DFT results

* monoclinic CaSi2O5: r²SCAN formation energy per atom -3.1 eV per atom [measured: CaSi2O5 (P-1): formation enthalpy = -2483 kJ/mol (by high-temperature oxide melt calorimetry)]
* chalcanthite (CuSO4·5H2O): PBE0 formation energy per atom -1.1 eV per atom [measured: formation enthalpy = -2279.6 kJ/mol for CuSO4(H2O)5 (chalcanthite, 298.15 K)]